Computed values

Within LDA, the (110) surface plane of B2 KCl in Pm-3m (7.9 Å thick film) is found to have an ionization potential of 5.75 eV. When KCl (Fm-3m) is measured, the ionisation energy is 8.6 eV (slow-electron absorption).